Computed values

At the the RPA on formation and cohesion (on r²SCAN's orbitals) level, MgZrN2 (I41/amd) shows a cohesive energy E_coh from ACFDT-RPA of 5.74 eV/atom.
According to the RPA on formation and cohesion (on r²SCAN's orbitals), Ca4P2O (I4/mmm) has a cohesive energy E_coh from ACFDT-RPA of 4.05 eV/atom and an energy of formation from the elements within the RPA of -1.85 eV/atom.
At the the RPA on formation and cohesion (on r²SCAN's orbitals) level, half-Heusler LiMgSb (F-43m, cubic) shows a cohesive energy E_coh from ACFDT-RPA of 2.57 eV/atom and an energy of formation from the elements within the RPA of -0.721 eV/atom.
According to the RPA on formation and cohesion (on r²SCAN's orbitals), Li3Sc(BO3)2 (P21/c) has a cohesive energy E_coh from ACFDT-RPA of 5.68 eV/atom and an energy of formation from the elements within the RPA of -2.835 eV/atom.
According to the RPA on formation and cohesion (on r²SCAN's orbitals), trigonal Ca2H3I (P-3m1, trigonal) has a cohesive energy E_coh from ACFDT-RPA of 2.80 eV/atom and an energy of formation from the elements within the RPA of -0.92 eV/atom.
According to the RPA on formation and cohesion (on r²SCAN's orbitals), NaSbP2S6 (P21) has a cohesive energy E_coh from ACFDT-RPA of 3.19 eV/atom and an energy of formation from the elements within the RPA of -0.51 eV/atom.
According to the RPA on formation and cohesion (on r²SCAN's orbitals), rhombohedral BaHf(BO3)2 (R-3c, rhombohedral) has a cohesive energy E_coh from ACFDT-RPA of 6.62 eV/atom and an energy of formation from the elements within the RPA of -3.21 eV/atom.
At the the RPA on formation and cohesion (on r²SCAN's orbitals) level, tetragonal BeSeO4 (I-4, tetragonal) shows a cohesive energy E_coh from ACFDT-RPA of 4.07 eV/atom and an energy of formation from the elements within the RPA of -1.50 eV/atom. When BeSeO4 (phase not stated) is measured, the formation enthalpy is -890.36 kJ/mol (298.15 K).
According to the RPA on formation and cohesion (on r²SCAN's orbitals), L10 FePd has a cohesive energy E_coh from ACFDT-RPA of 4.07 eV/atom and an energy of formation from the elements within the RPA of -0.179 eV/atom.
According to the RPA on formation and cohesion (on r²SCAN's orbitals), ilmenite-type MgTiO3 has a cohesive energy E_coh from ACFDT-RPA of 5.86 eV/atom.
According to the RPA on formation and cohesion (on r²SCAN's orbitals), TaSi (Immm) has a cohesive energy E_coh from ACFDT-RPA of 6.70 eV/atom and an energy of formation from the elements within the RPA of -0.432 eV/atom.
According to the RPA on formation and cohesion (on r²SCAN's orbitals), Li2Pt (P6/mmm) has a cohesive energy E_coh from ACFDT-RPA of 3.33 eV/atom and an energy of formation from the elements within the RPA of -0.51 eV/atom.
At the the RPA on formation and cohesion (on r²SCAN's orbitals) level, L10 TiGa shows a cohesive energy E_coh from ACFDT-RPA of 4.16 eV/atom.
According to the RPA on formation and cohesion (on r²SCAN's orbitals), orthorhombic LiCaN (Pnma, orthorhombic) has a cohesive energy E_coh from ACFDT-RPA of 3.30 eV/atom and an energy of formation from the elements within the RPA of -0.71 eV/atom. Experiment gives it a formation enthalpy of -217 kJ/mol (powder, high-temperature oxide melt drop solution calorimetry).
At the the RPA on formation and cohesion (on r²SCAN's orbitals) level, monoclinic TaNb5C6 (C2/m, monoclinic) shows a cohesive energy E_coh from ACFDT-RPA of 7.81 eV/atom and an energy of formation from the elements within the RPA of -0.68 eV/atom.
At the the RPA on formation and cohesion (on r²SCAN's orbitals) level, inverse Heusler Fe2CoAl shows a cohesive energy E_coh from ACFDT-RPA of 4.18 eV/atom.
According to the RPA on formation and cohesion (on r²SCAN's orbitals), cubic MgHfCu4 (F-43m, cubic) has a cohesive energy E_coh from ACFDT-RPA of 3.57 eV/atom and an energy of formation from the elements within the RPA of -0.12 eV/atom.
At the the RPA on formation and cohesion (on r²SCAN's orbitals) level, BaMg2N2 (P-3m1) shows a cohesive energy E_coh from ACFDT-RPA of 3.55 eV/atom and an energy of formation from the elements within the RPA of -0.74 eV/atom.
According to the RPA on formation and cohesion (on r²SCAN's orbitals), tetragonal YNi4As2 (P42/mnm, tetragonal) has a cohesive energy E_coh from ACFDT-RPA of 4.50 eV/atom.
At the the RPA on formation and cohesion (on r²SCAN's orbitals) level, monoclinic Pd6CuTe (C2/m, monoclinic) shows a cohesive energy E_coh from ACFDT-RPA of 3.55 eV/atom and an energy of formation from the elements within the RPA of -0.19 eV/atom.
According to the RPA on formation and cohesion (on r²SCAN's orbitals), tetragonal CaNiIn5 (P4/mmm, tetragonal) has a cohesive energy E_coh from ACFDT-RPA of 2.84 eV/atom.
According to the RPA on formation and cohesion (on r²SCAN's orbitals), triclinic SeS7 (P1, triclinic) has a cohesive energy E_coh from ACFDT-RPA of 2.66 eV/atom and an energy of formation from the elements within the RPA of 0.03 eV/atom.
At the the RPA on formation and cohesion (on r²SCAN's orbitals) level, fluorite-type AuGa2 shows a cohesive energy E_coh from ACFDT-RPA of 3.09 eV/atom and an energy of formation from the elements within the RPA of -0.174 eV/atom.
At the the RPA on formation and cohesion (on r²SCAN's orbitals) level, orthorhombic YInO3 (Pnma, orthorhombic) shows a cohesive energy E_coh from ACFDT-RPA of 5.67 eV/atom.
At the the RPA on formation and cohesion (on r²SCAN's orbitals) level, tetragonal C4H12NBr (P4/nmm, tetragonal) shows a cohesive energy E_coh from ACFDT-RPA of 3.67 eV/atom and an energy of formation from the elements within the RPA of -0.21 eV/atom.
According to the RPA on formation and cohesion (on r²SCAN's orbitals), orthorhombic Sc3GeSe2 (Immm, orthorhombic) has a cohesive energy E_coh from ACFDT-RPA of 4.94 eV/atom and an energy of formation from the elements within the RPA of -1.54 eV/atom.
At the the RPA on formation and cohesion (on r²SCAN's orbitals) level, tetragonal Fe3Co (P4/mmm, tetragonal) shows a cohesive energy E_coh from ACFDT-RPA of 4.24 eV/atom.
According to the RPA on formation and cohesion (on r²SCAN's orbitals), orthorhombic Ir4ZnB3 (Pmmm, orthorhombic) has a cohesive energy E_coh from ACFDT-RPA of 6.11 eV/atom and an energy of formation from the elements within the RPA of -0.246 eV/atom.
At the the RPA on formation and cohesion (on r²SCAN's orbitals) level, chalcopyrite AgAlTe2 shows a cohesive energy E_coh from ACFDT-RPA of 3.08 eV/atom and an energy of formation from the elements within the RPA of -0.48 eV/atom.
According to the RPA on formation and cohesion (on r²SCAN's orbitals), orthorhombic TiPt2 (Immm, orthorhombic) has a cohesive energy E_coh from ACFDT-RPA of 6.16 eV/atom.
At the the RPA on formation and cohesion (on r²SCAN's orbitals) level, stannite Cu2CdGeSe4 (I-42m) shows a cohesive energy E_coh from ACFDT-RPA of 3.04 eV/atom and an energy of formation from the elements within the RPA of -0.43 eV/atom.
At the the RPA on formation and cohesion (on r²SCAN's orbitals) level, monoclinic Sb3O4F (P2/c, monoclinic) shows a cohesive energy E_coh from ACFDT-RPA of 3.91 eV/atom and an energy of formation from the elements within the RPA of -1.56 eV/atom.